Computed values

rutile tin dioxide, silicon atom occupying a tin lattice site, 1 in 8 / PET-OMAD-S (machine-learned potential) / ΔE<sub>sub</sub> -2.01 eV
CoCuAl<sub>2</sub> (space group #123), (110) surface plane, 12.2 Å film / vdW-DF-cx / density of states within about 0.2 eV of the Fermi energy 0.495 states/eV per atom / spin polarization around the Fermi energy -12.26 % / largest atomic spin magnetic moment 0.464 μ_B
corundum-type indium(III) oxide, (0001) surface plane, 7.3 Å film / rVV10 / conduction band minimum below the vacuum level 5.14 eV; vs lab value: In2O3 (Ia-3): electron affinity = 4.45 eV
NiAs-type titanium monosulfide, (10-10) surface plane, 8.3 Å film / DFT (PBEsol) (remark: doubtful: it includes the strain energy of another functional's geometry) / γ<sub>surf</sub> 1.37 J/m²
Mg<sub>5</sub>Zn<sub>2</sub>O<sub>7</sub> (space group #12) / DFT (r2SCAN) / conduction-band effective mass 0.34 m_e
ordered Sn<sub>0.25</sub>Ge<sub>0.375</sub>Si<sub>0.375</sub> (space group #156) / DFT (PBEsol) / E<sub>f</sub> 0.09 eV/atom
lead(II) sulfide, nanosheet / hybrid DFT (HSE06) / calculated bandgap 1.85 eV
TiNbGe<sub>2</sub>Si<sub>2</sub> (space group #5), (100) surface plane, 6.4 Å film / DFT (PBEsol) (remark: doubtful: the k-mesh, or the interpolation on it, may be too coarse) / density of states within about 0.2 eV of the Fermi energy 0.560 states/eV per atom
Al3As2Sb (space group I-4m2), Sn substituting for Sb, 1 in 5 / DFT (PBEsol) / calculated widest gap in the density of states around E<sub>F</sub> 0.776 eV / calculated energy of the lowest unoccupied state relative to the highest occupied state 0.000 eV
Zr<sub>3</sub>Ga<sub>2</sub> (space group #127), (100) surface plane, 7.3 Å film / PET-OMAD-S (machine-learned potential) / γ<sub>surf</sub> 2.01 J/m²
silicon carbide (space group #8) / DFT (LDA) (remark: doubtful: it includes the strain energy of another functional's geometry) / mixing energy relative to Si and C in the C2/m structure -108.8 meV per atom
GaAl2As3 (space group P3m1), (11-20) surface, 4.0 Å film / DFT (PBE) / ionization potential (IP) 5.38 eV
ordered Hf<sub>0.5</sub>Ti<sub>0.5</sub>N (space group #59), (010) surface plane, 8.8 Å film / DFT (PBEsol) / ⟨d<sub>NN</sub>⟩ 2.099 Å / vertical distance between the film's topmost and bottommost nuclei 6.657 Å / smallest interatomic separation 2.007 Å
calcium cyanamide (space group #166), (11-20) surface plane, 7.4 Å film / DFT (r2SCAN) / γ<sub>surf</sub> 0.73 J/m²
ordered Na<sub>6</sub>ZnSe<sub>0.5</sub>S<sub>3.5</sub> (space group #156) / DFT (PBEsol) / average volume per atom 21.5 A^3/atom
ordered W<sub>0.5</sub>Mo<sub>0.5</sub>S<sub>1.75</sub>Te<sub>0.25</sub> (space group #156), antimony atom occupying a tungsten lattice site (next to 6 S), 1 in 6 / DFT (PBEsol) (remark: doubtful) / cell spin magnetic moment 0.113 μ_B / largest atomic spin magnetic moment 0.048 μ_B
TiVGe<sub>2</sub>Si<sub>2</sub> (space group #22) / DFT (PBEsol) / density of states within about 0.4 eV of the Fermi energy 0.388 states/eV per atom
CrW3C2N2 (space group Fmm2), neutral W vacancy (next to 4 C and 2 N), under -2.4% of biaxial strain in the (001) plane (on the ordered crystal's own axes), 24-atom cell, from the pure elements / MACE-MPA-0 (machine-learned potential) / formation energy E<sub>f</sub> 2.08 eV
beta-nickel monoaluminide, (110) surface plane, 14.2 Å film / DFT (LDA) / E<sub>vac</sub> − E<sub>F</sub> 4.87 eV; vs lab value: work function = 4.8 eV (single crystal, (110) face)
lithium niobate (space group #12) / DFT (PBEsol) / directional harmonic mean hole mass ⟨1/m<sub>h</sub>*⟩⁻¹ 1.481 m_e
FeOCl-type zirconium nitride iodide / PBE0@PBE / calculated bandgap 3.15 eV
ordered In<sub>0.75</sub>Ga<sub>0.25</sub>Sb (space group #160), neutral antisite indium on the antimony sublattice (site 4 of 4), 32-atom cell, from the pure elements / MACE-MPA-0 (machine-learned potential) / formation energy E<sub>f</sub> 0.87 eV
Ga<sub>3</sub>As<sub>2</sub>Sb (space group #119), (100) surface plane, 8.2 Å film / DFT (PBEsol) / γ<sub>surf</sub> 0.61 J/m²
w-boron nitride (space group #186), (11-20) surface plane, 6.4 Å film / DFT (PBE) / ⟨d<sub>NN</sub>⟩ 1.496 Å / vertical distance between the film's topmost and bottommost nuclei 5.030 Å / smallest interatomic separation 1.417 Å
YCoNi<sub>4</sub> (space group #65) / MACE-MPA-0 (machine-learned potential) / G<sub>VRH</sub> 69.74 GPa / VRH Young's modulus 180.2 GPa / ω<sub>max</sub>(Γ) of the simulation cell 283.9 cm^-1 / mixing energy relative to YNi<sub>5</sub> and YCo<sub>5</sub> in the P6/mmm structure 15.32 meV per atom / VRH Poisson's ratio 0.292 / longitudinal acoustic velocity (polycrystalline average) 5.546 km/s
TiNbRu<sub>2</sub> (space group #225), silver atom occupying a ruthenium lattice site, 1 in 16 / DFT (PBE) / ΔE<sub>sub</sub> 1.78 eV
HfZr7N8 (space group C2/m) / DFT (PBE) / density of states within about 0.4 eV of the Fermi energy 0.326 states/eV per atom
2H β-gallium selenide, nanosheet, 3 layers / MS2 / ionization potential (IP) 5.53 eV; vs lab value: GaSe (phase not stated): ionisation energy = 5.4 eV
rock-salt tin monoselenide (space group #225), (110) surface plane, 12.6 Å film / DFT (PBEsol) / conduction band minimum below the vacuum level 4.09 eV; vs lab value: SnSe (orthorhombic (GeS-type, Pnma)): electron affinity = 4.03 eV ((100) face, photoemission plus optical absorption)
TaTiCN (space group #123) / WC / density of states within about 0.4 eV of the Fermi energy 0.365 states/eV per atom
PtSeTe (space group #164), (10-10) surface plane, 10.2 Å film / PET-OMAD-S (machine-learned potential) / γ<sub>surf</sub> 0.65 J/m²
GaAlO<sub>3</sub> (space group #148), lead atom occupying a gallium lattice site, 1 in 8 / mBJ / cell spin magnetic moment 1 μ_B / largest atomic spin magnetic moment 0.250 μ_B